Task: estimate the r2SCAN result for anti-Ruddlesden-Popper Na4OI2.
Answer: average lattice thermal conductivity at room temperature 1.236 W m⁻¹ K⁻¹, lattice thermal conductivity perpendicular to the c axis at room temperature 1.492 W m⁻¹ K⁻¹, phonon thermal conductivity along the c-axis at room temperature 0.725 W m⁻¹ K⁻¹ and mean κ_lat of the monoisotopic crystal at room temperature 1.236 W m⁻¹ K⁻¹

Task: estimate the PET-OMAD-S (machine-learned potential) result for MgCd2Se3 [Cmc21].
Answer: average lattice thermal conductivity at room temperature 3.526 W m⁻¹ K⁻¹ and mean κ_lat of the monoisotopic crystal at room temperature 3.581 W m⁻¹ K⁻¹

Q: What does PET-OMAD-S (machine-learned potential) give for MoN2 [P6_3/mmc] (uniaxially strained by +2.4% along [11-20])?
A: The average lattice thermal conductivity at room temperature is 90.80 W m⁻¹ K⁻¹, the lattice thermal conductivity perpendicular to the c axis at room temperature is 83.87 W m⁻¹ K⁻¹, the phonon thermal conductivity along the c-axis at room temperature is 104.7 W m⁻¹ K⁻¹ and the mean κ_lat of the monoisotopic crystal at room temperature is 122.3 W m⁻¹ K⁻¹.

Task: estimate the r2SCAN result for Cd4Te3Se [P-43m].
Answer: average lattice thermal conductivity at room temperature 4.800 W m⁻¹ K⁻¹ and mean κ_lat of the monoisotopic crystal at room temperature 4.853 W m⁻¹ K⁻¹

When ZnS (cubic, F-43m) is measured, the thermal conductivity is 27 W/(m K) (single crystal, undoped). When ZnS (wurtzite, P63mc) is measured, the thermal conductivity is 27 W/(m K) (in the basal plane). When ZnS (zincblende, F-43m) is measured, the thermal conductivity is 0.264 W/(cm K) (273 K).
Q: What does PBEsol give for 15R-ZnS (remark: doubtful: a label or description may not fit the structure that was computed)?
A: The average lattice thermal conductivity at room temperature is 35.73 W m⁻¹ K⁻¹, the lattice thermal conductivity perpendicular to the c axis at room temperature is 36.32 W m⁻¹ K⁻¹, the phonon thermal conductivity along the c-axis at room temperature is 34.56 W m⁻¹ K⁻¹ and the mean κ_lat of the monoisotopic crystal at room temperature is 40.54 W m⁻¹ K⁻¹.

Q: What does r2SCAN give for Zn4HgS4Te [R3m] (remark: doubtful)?
A: The average lattice thermal conductivity at room temperature is 2.610 W m⁻¹ K⁻¹, the lattice thermal conductivity perpendicular to the c axis at room temperature is 3.465 W m⁻¹ K⁻¹, the phonon thermal conductivity along the c-axis at room temperature is 0.899 W m⁻¹ K⁻¹ and the mean κ_lat of the monoisotopic crystal at room temperature is 2.688 W m⁻¹ K⁻¹.

Q: What does PET-OMat-S (machine-learned potential) give for Al3P2N [I-4m2] (remark: doubtful)?
A: The average lattice thermal conductivity at room temperature is 33.39 W m⁻¹ K⁻¹, the lattice thermal conductivity perpendicular to the c axis at room temperature is 37.48 W m⁻¹ K⁻¹ and the mean κ_lat of the monoisotopic crystal at room temperature is 33.39 W m⁻¹ K⁻¹.

Experiment gives BeO (P63mc) a thermal conductivity of 250 W/(m K) (substrate).
Task: estimate the PBEsol result for BeO [F-43m].
Answer: average lattice thermal conductivity at room temperature 429.4 W m⁻¹ K⁻¹ and mean κ_lat of the monoisotopic crystal at room temperature 440.8 W m⁻¹ K⁻¹

Q: What does PBEsol give for Al3GaN4 [P-43m]?
A: The average lattice thermal conductivity at room temperature is 117.3 W m⁻¹ K⁻¹ and the mean κ_lat of the monoisotopic crystal at room temperature is 123.1 W m⁻¹ K⁻¹.

Task: estimate the PET-MAD-S 1.6+D3(BJ) (machine-learned potential) result for HgZnSe2 [P-4m2] (at 3 GPa).
Answer: average lattice thermal conductivity at room temperature 1.039 W m⁻¹ K⁻¹, lattice thermal conductivity perpendicular to the c axis at room temperature 1.233 W m⁻¹ K⁻¹, phonon thermal conductivity along the c-axis at room temperature 0.652 W m⁻¹ K⁻¹ and mean κ_lat of the monoisotopic crystal at room temperature 1.045 W m⁻¹ K⁻¹

Q: What does r2SCAN give for Bi4GaIn3 [P-43m] (remark: doubtful: two programs disagree under PBEsol; metallic, and in good metals electrons carry most of the heat; the lattice part leaves out scattering by electrons, so may be too high)?
A: The average lattice thermal conductivity at room temperature is 5.918 W m⁻¹ K⁻¹ and the mean κ_lat of the monoisotopic crystal at room temperature is 5.923 W m⁻¹ K⁻¹.

In the lab, unstrained AlSb (sphalerite, F-43m) shows a thermal conductivity of 60 W/(m K) (300 K).
Q: What does PET-OMat-S (machine-learned potential) give for AlSb (uniaxially strained by -2% along [111])?
A: The average lattice thermal conductivity at room temperature is 36.59 W m⁻¹ K⁻¹, the lattice thermal conductivity perpendicular to the c axis at room temperature is 36.81 W m⁻¹ K⁻¹, the phonon thermal conductivity along the c-axis at room temperature is 36.13 W m⁻¹ K⁻¹ and the mean κ_lat of the monoisotopic crystal at room temperature is 37.38 W m⁻¹ K⁻¹.

Q: What does PET-OMat-S (machine-learned potential) give for AlGaAsSb [Pmm2] (under 3 GPa pressure)?
A: The average lattice thermal conductivity at room temperature is 29.37 W m⁻¹ K⁻¹ and the mean κ_lat of the monoisotopic crystal at room temperature is 29.83 W m⁻¹ K⁻¹.

Experiment gives unstrained NbAlO4 (C2/m) a thermal conductivity of 2 W/(m K) (polycrystal, 90.6% dense, 298 K, laser flash with DSC heat capacity).
Task: estimate the PET-OMat-S (machine-learned potential) result for NbAlO4 [I-4m2] (ε_biax = +1% in the (001) plane).
Answer: average lattice thermal conductivity at room temperature 9.118 W m⁻¹ K⁻¹, lattice thermal conductivity perpendicular to the c axis at room temperature 10.31 W m⁻¹ K⁻¹, phonon thermal conductivity along the c-axis at room temperature 6.736 W m⁻¹ K⁻¹ and mean κ_lat of the monoisotopic crystal at room temperature 9.121 W m⁻¹ K⁻¹

Task: estimate the PBEsol result for TiGeO4 [I-4m2] (+2% biaxial strain in the (001) plane) (remark: doubtful: two programs disagree under PBEsol).
Answer: average lattice thermal conductivity at room temperature 16.77 W m⁻¹ K⁻¹, lattice thermal conductivity perpendicular to the c axis at room temperature 17.87 W m⁻¹ K⁻¹, phonon thermal conductivity along the c-axis at room temperature 14.58 W m⁻¹ K⁻¹ and mean κ_lat of the monoisotopic crystal at room temperature 17.00 W m⁻¹ K⁻¹

Task: estimate the r2SCAN result for Cd4Te3S [P-43m].
Answer: average lattice thermal conductivity at room temperature 4.005 W m⁻¹ K⁻¹ and mean κ_lat of the monoisotopic crystal at room temperature 4.052 W m⁻¹ K⁻¹